formula & space group & system & functional & result & lab value \\
\hline
ZrTi$_2$V$_2$N$_5$ & Immm & (001) plane strained biaxially by +1%, remaining dimensions unchanged & DFT (PBE) & calculated electronic band gap 0.00 eV & - \\
TaNbCN & Amm2 & started as Pm & DFT-LDA & calculated electronic band gap 0.00 eV & - \\
FeZnAsCl & Cm & - & DFT (PBE) & maximum spin magnetic moment on a single atom 3.026 Bohr magnetons & - \\
Ag2CuSn & P3m1 & at 5 GPa & DFT (PBEsol) & electronic density of states near the Fermi level (within about 0.2 eV) 0.330 states/eV per atom & - \\
ScPb$_2$TaO$_6$ & Amm2 & -1% uniaxial strain parallel to [001] & DFT (PBEsol) & longest Ta–neighbour distance in the first coordination sphere 1.962 Å; average transverse strain 0.222 % & - \\
Li$_6$CSe & P$\bar{6}$m2 & P = 3 GPa & DFT (r2SCAN) & calculated electronic band gap 0.00 eV & - \\
ordered Co$_2$Ge$_{0.5}$Si$_{0.5}$ & P$\bar{6}$m2 & - & r²SCAN+rVV10 & electronic density of states near the Fermi level (within about 0.2 eV) 0.795 states/eV per atom & - \\
Rb2GeSe3 & C2/m & - & CHGNet 0.3.0 (machine-learned potential) & V/N 36.8 Å^3/atom & volume = 33.99 Å³/atom (diffraction) \\